Simulation summary

formula & symmetry & method & volume per atom [Å3/atom] & measured \\
\hline
Al$_{3}$Ta$_{2}$ & Fdd2, no. 43 & r2SCAN & 16.0 & - \\
InYTe$_{2}$ & P2/m, no. 10 & r²SCAN+rVV10 & 34.4 & - \\
A15 AlNb$_{3}$ & - & r2SCAN & 17.4 & - \\
VW4Se10 & R3m & r²SCAN+rVV10 & 20.7 & - \\
Tl$_{2}$Rb$_{3}$Cl$_{3}$F$_{2}$ & I4/mmm, no. 139 & r²SCAN+rVV10 & 33.2 & - \\
LaGa4Al & Cmcm & r2SCAN & 20.2 & - \\
FeGdSi & P4/nmm, no. 129 & r2SCAN & 18.4 & - \\
AuRb$_{2}$IBr$_{6}$ & P2$_{1}$/c, no. 14 & r²SCAN+rVV10 & 35.4 & - \\
PaRbPo$_{3}$ & P6$_{3}$/mmc, no. 194 & r²SCAN+rVV10 & 43.2 & - \\
BiPd$_{2}$Sc$_{2}$ & P4/mbm, no. 127 & r2SCAN & 19.8 & - \\
Ir$_{9}$Ta$_{2}$Sc & P4/mmm, no. 123 & r2SCAN & 14.9 & - \\
Ce2Rh2Tl & P4/mbm & r2SCAN & 21.8 & - \\
RuLa$_{2}$Si & R3m, no. 160 & r²SCAN+rVV10 & 29.0 & - \\
KC$_{6}$OF$_{5}$·2H$_{2}$O & C2/c, no. 15 & r²SCAN+rVV10 & 10.9 & - \\
C14 YMg2 & P63/mmc & r2SCAN & 26.1 & volume = 25.65 Å³/atom (diffraction) \\
ScY$_{3}$S$_{6}$ & Pnnm, no. 58 & r2SCAN & 21.0 & - \\
In$_{3}$AgSr & I4mm, no. 107 & r2SCAN & 26.7 & - \\
Pt$_{2}$Pd$_{2}$Sr$_{2}$P$_{3}$ & I$\bar{4}$m2, no. 119 & r2SCAN & 18.9 & - \\
AlAu$_{3}$Cu$_{4}$ & P4/mmm, no. 123 & r2SCAN & 14.1 & - \\
Co$_{4}$ScCa & F$\bar{4}$3m, no. 216 & r2SCAN & 14.6 & - \\
TaBaRbS$_{4}$ & P2$_{1}$/m, no. 11 & r²SCAN+rVV10 & 30.8 & - \\
Y(TeO3)Br & Pnma & r2SCAN & 20.4 & - \\
LaYGe & I4/mmm & r2SCAN & 28.7 & - \\
Sr2Cr2OSe2F2 & I4/mmm & r2SCAN & 17.5 & - \\
VCs$_{2}$Cl$_{4}$F$_{2}$ & C2/m, no. 12 & r²SCAN+U+rVV10 & 27.4 & - \\
Ir$_{4}$Ce$_{2}$GeSi$_{3}$ & P$\bar{4}$m2, no. 115 & r2SCAN & 17.3 & - \\
NbF5 & Pmc21 & r²SCAN+rVV10 & 16.3 & NbF5 (C2/m): volume = 14.72 Å³/atom (diffraction) \\
Ga$_{8}$Fe$_{2}$La & Pbam, no. 55 & r2SCAN & 16.6 & - \\
SnInPd$_{4}$Mn$_{2}$ & R$\bar{3}$m, no. 166 & r2SCAN & 16.3 & - \\
Ru$_{6}$NbZr$_{5}$ & Immm, no. 71 & r2SCAN & 17.0 & - \\
InPt$_{2}$Y$_{2}$ & Cmmm, no. 65 & r2SCAN & 22.8 & - \\
Ir$_{3}$La$_{2}$Ca$_{3}$O$_{14}$ & C2/m, no. 12 & r2SCAN & 13.2 & - \\